First-principles data

Within r2SCAN+rVV10, AlB2N2Sb (Cm) is found to have an atomic volume of 15.8 Å³/atom. Mg3PAs (Cmme) (-3% biaxial strain in the (100) plane) was studied in PBEsol, where its atomic volume equals 21.9 Å³/atom. Within GFN1-xTB (tight binding), AlB3N4 (Pmm2) (under 8 GPa pressure) is found to have an atomic volume of 9.0 Å³/atom. Cu2SeTe (P-6m2) (uniaxial strain ∥ [0001]: +0.8%) was studied in PET-OMAD-S (machine-learned potential), where its atomic volume equals 18.2 Å³/atom. tetragonal BaTiO3 (P4mm) (+2% biaxial strain in the (001) plane) was studied in r2SCAN, where its atomic volume equals 13.3 Å³/atom. As measured, unstrained BaTiO3 (P4mm) has a volume of 12.86 Å³/atom (diffraction). In2Ga2As3P (P3m1) was studied in r2SCAN, where its atomic volume equals 24.9 Å³/atom. W2MoReS8 (P-6m2) was studied in GFN1-xTB (tight binding) (remark: doubtful: it relaxed to a cell whose proportions differ from the given one's by over 8%), where its atomic volume equals 17.3 Å³/atom. Within PET-OMAD-S (machine-learned potential), Cd2STe (R-3m) is found to have an atomic volume of 23.2 Å³/atom. Li2CdSnGe2 (R3m) was studied in MACE-MPA-0 (machine-learned potential), where its atomic volume equals 21.6 Å³/atom. Ba2FeTaO6 (P4/mmm) was studied in PET-OMat-S (machine-learned potential) (remark: not the ground state), where its atomic volume equals 13.9 Å³/atom. Within PBE, Ti3N2O3 (Cm) (+0.5% (010) biaxial strain) is found to have an atomic volume of 11.7 Å³/atom. Within PBEsol, HfTiSe4 (R-3m) is found to have an atomic volume of 19.9 Å³/atom.